Computed values

[DFT (r2SCAN)] trigonal Ti₆O (space group P3̄1c): r2SCAN square-wire resistivity ρ (w = 8 nm, T = 300 K, any SOC correction included) = 118.5 μΩ-cm, electron momentum relaxation time at 300 K (Drude model) = 10.9 fs, phonon-limited resistivity at 77 K from the Ziman formula (r2SCAN, including any spin-orbit correction) = 12.99 μΩ-cm, intraband plasma energy at the r2SCAN level = 2.17 eV, r2SCAN phonon-limited temperature coefficient of resistivity α at 300 K with any correction for spin-orbit coupling = 0.375 % per K, resistivity along the most resistive direction divided by that along the least resistive (r²SCAN, any spin-orbit correction included) = 1.12
[DFT (r2SCAN)] tetragonal Rb₂SrSnTe₄ (space group I4̄2m): total magnetic moment per atom = 0.00 Bohr magnetons per atom
[r²SCAN+U] LiLa2NbO6 (space group P21/c), no spin: shear modulus = 56.9 GPa, modulus of elasticity = 144 GPa
[DFT (PBEsol)] Pr5Si4 (space group P41212): K_0 = 67 GPa
[r²SCAN+rVV10] Bi2Sn3Te6 (space group R-3m): total magnetic moment per atom = 0.00 Bohr magnetons per atom
[DFT (r2SCAN)] orthorhombic ScZr₂N₂ (space group Immm): total magnetic moment per atom = 0.00 Bohr magnetons per atom
[DFT (r2SCAN)] monoclinic Cu₂ZnSiTe₂Se₂ (space group C2): κ_ph,a (300 K, r2SCAN BTE) = 5.54 W m-1 K-1, κ_L along b at 300 K (r2SCAN, phonon BTE) = 5.96 W m-1 K-1, lattice thermal conductivity along the c axis at 300 K (BTE, r2SCAN) = 6.04 W m-1 K-1, thermal-conductivity-weighted median phonon mean free path at 300 K from r2SCAN BTE calculations = 126.1 nm, directionally averaged lattice thermal conductivity κ_l at 300 K for a monoisotopic composition (Peierls–Boltzmann equation, r2SCAN) = 5.83 W m-1 K-1, proportion of heat-carrying phonon scattering due to four-phonon interactions in an r2SCAN BTE calculation at 300 K = 12.3 %
[DFT (r2SCAN)] monoclinic Sc₅ZrN₄ (space group C2/m): λ_ep⟨(ħω)²⟩ in r²SCAN, including any correction for spin–orbit coupling = 457 meV², Allen-Dynes logarithmic average frequency ω_ln (r2SCAN, any SOC correction included) = 38.2 meV
[HSE06+D3] orthorhombic Ba₃Sc(CO₃)F₇ (space group Cmcm): volume = 15.1 Å³/atom [experiment: volume 15.43 Å³/atom (diffraction)]
[DFT (r2SCAN)] BaSrSmSbO6 (space group F-43m) (remark: 4f moments left out): total magnetic moment per atom = 0.00 Bohr magnetons per atom
[the Boltzmann equation for a metal (r²SCAN, scaled by Ziman's formula, with PBEsol's spin-orbit correction)] rhombohedral Hf₄TiN₅ (space group R3̄m): phonon-limited resistivity at 77 K from the Ziman formula (r2SCAN, including any spin-orbit correction) = 2.92 μΩ-cm
[DFT (r2SCAN)] tetragonal BaZn₂Ge₂(103) (space group I4/mmm): specific surface energy = 0.61 J m⁻²
[DFT (r2SCAN)] monoclinic Na₄Sr₂MgSi₂N₆ (space group C2/m): formation enthalpy = -0.80 eV/atom
[hybrid DFT (HSE06)] BaGeO3 (space group P-1): calculated direct band gap = 5.14 eV
[HSE06, with a core hole] orthorhombic La₃BiO₇ (space group Cmcm): difference between the highest and lowest site-resolved oxygen 1s binding energies in HSE06 = 1.30 eV
[r²SCAN, static, by perturbation theory] monoclinic Cu₂ZnSiTe₂S₂ (space group C2): maximum co-polarised NLO coefficient d in the static limit = 62.83 pm/V, powder-averaged static SHG coefficient = 36.62 pm/V
[AMSET (on HSE06's bands)] SrSn3Se4 (space group Pm): electron drift mobility in the photodiode = 106.4 cm²/(V s), μ_p in the photodiode = 88.1 cm²/(V s)
[DFT (PBEsol)] PuGe3 (space group Pm-3m): max. current spin polarization P_max over all directions (e–ph scattering only) = 0.00 %, magnitude of the mean spin polarization P of the phonon-limited conductivity = 0.00 %, phonon-limited resistivity along the most conductive direction at 300 K = 58.72 μΩ-cm
[Boltzmann equation in r²SCAN+rVV10] rhombohedral CdAlBiTe (space group R3m): fraction of the phonon thermal conductivity carried by interband tunneling at 300 K (r2SCAN BTE) = 0.64 %, r2SCAN Boltzmann-transport lattice thermal conductivity anisotropy (highest/lowest direction) at 300 K = 1.13, r2SCAN BTE phonon thermal conductivity κ_ph in the direction of poorest heat conduction at 300 K = 5.76 W m-1 K-1, mean fractional phonon linewidth at T = 300 K from r²SCAN Boltzmann transport calculations = 1.13 %, r2SCAN BTE lattice thermal conductivity at 300 K, averaged over x, y and z = 6.25 W m-1 K-1
[DFT (r2SCAN)] CrB-type HfAl(010) (space group Cmcm): specific surface energy = 1.88 J m⁻²
[DFT (r2SCAN)] Ag3PS4 (space group Pmn21): total magnetic moment per atom = 0.00 Bohr magnetons per atom
[r²SCAN+U] monoclinic Cu₃TiO₄ (space group P2/m): lowest optical phonon frequency = 22 cm^-1
[r²SCAN+rVV10] orthorhombic BaSrMgP₂ (space group Cmc2₁): shear modulus = 25 GPa, modulus of elasticity = 63 GPa
[DFT (PBEsol)] hexagonal SrNi₂Ir₃ (space group P6/mmm): formation enthalpy = -0.11 eV/atom